Computed values

Be1 Hf1 N2 in P3m1 by hybrid DFT (HSE06) -> computed band gap 3.10 eV
Cr1 Ge1 Rh2 in Fm-3m by DFT-PBE -> magnetic moment 0.97 μB/atom
LiCoF4 in P21/c by r2SCAN+U -> largest atomic moment 3.09 μB, magnetisation 0.00 T, lead of parallel spins over the best other order -55 meV per magnetic atom [measured: ordered moment = 3.62 μB (for Co, at 2 K, by neutron diffraction, on a powder)]
B1 Se2 Ta2 in P-3m1 by r2SCAN+rVV10 -> exfoliation energy 24.2 meV/Å², exfoliation energy without the dispersion term 4.5 meV/Å²
CoVO3F in P21/m by r2SCAN+U -> energy above competing phases 17 meV/atom
Ga2 Ge2 La1 in P6_3/mmc by DFT-PBE -> density 5.77 g/cm³, energy above competing phases 82 meV/atom, cohesive energy 3.77 eV/atom, states at Fermi level 0.69 per eV per atom
Ni2B in I41/amd by DFT (r2SCAN) -> volume 9.5 Å³/atom [measured: Ni2B (I4/mcm): volume = 8.82 Å³/atom (diffraction)]
rubidium hexafluorotantalate(V) in P312 by DFT-PBE -> density 3.38 g/cm³, cohesive energy 5.26 eV/atom
As2 Cs3 In1 in Ibam by r2SCAN+rVV10 -> volume 39.4 Å³/atom
F6 Yb1 Zr1 in Fm-3m by DFT (r2SCAN) -> density 3.95 g/cm³, energy above competing phases 30 meV/atom, cohesive energy 5.66 eV/atom
Fe2 Lu1 O4 in R-3m by r2SCAN+U -> density 6.76 g/cm³, energy above competing phases 52 meV/atom, states at Fermi level 0.15 per eV per atom
As2 Be4 Eu3 Si2 in P-3m1 by r2SCAN+rVV10 -> shear modulus 55.1 GPa, Young's modulus 131 GPa
CsLiHgS2 in I-4m2 by DFT (r2SCAN) -> magnetic moment 0.00 μB/atom
Ce2 Np1 O6 in P-3m1 by DFT (r2SCAN) -> density 8.47 g/cm³, energy above competing phases 0 meV/atom, cohesive energy 6.97 eV/atom
hexagonal barium diiodide by DFT-PBE -> computed band gap 3.08 eV
rhombohedral Bi2Te3 in R-3m by hybrid DFT (HSE06) -> computed band gap 0.75 eV [measured: band gap = 0.15 eV (tellurobismuthite)]
LiYCoH5 in P4/nmm by hybrid DFT (HSE06) -> computed least direct gap 1.13 eV
In3 K1 Sn1 in P4/nmm by DFT (r2SCAN) -> computed band gap 0.00 eV
Ca1 Fe1 La2 O6 in C2/m by r2SCAN+U -> volume 13.4 Å³/atom
Bi4 Pt5 Te2 in P-3m1, pair: Bi Te by PET-MAD, in a cluster expansion on structures that the potential relaxed and DFT didn't -> disordering temperature by a learned potential's cluster expansion 1071 K, share of antisites at 1000 K by a learned potential's cluster expansion 24.9 %, ordering energy by a learned potential's cluster expansion 35 meV per atom
HgCdTe2 in R32 by r2SCAN+rVV10 -> magnetic moment 0.00 μB/atom
In1 Pt1 Sc1 in P-62m by DFT-PBE -> bulk modulus 109 GPa
Mg1 Mn1 Pd2 Te2 in P-4m2 by DFT (r2SCAN) -> formation energy -0.60 eV/atom
F2 Li1 Na1 in Fd-3m by DFT (r2SCAN) -> volume 10.0 Å³/atom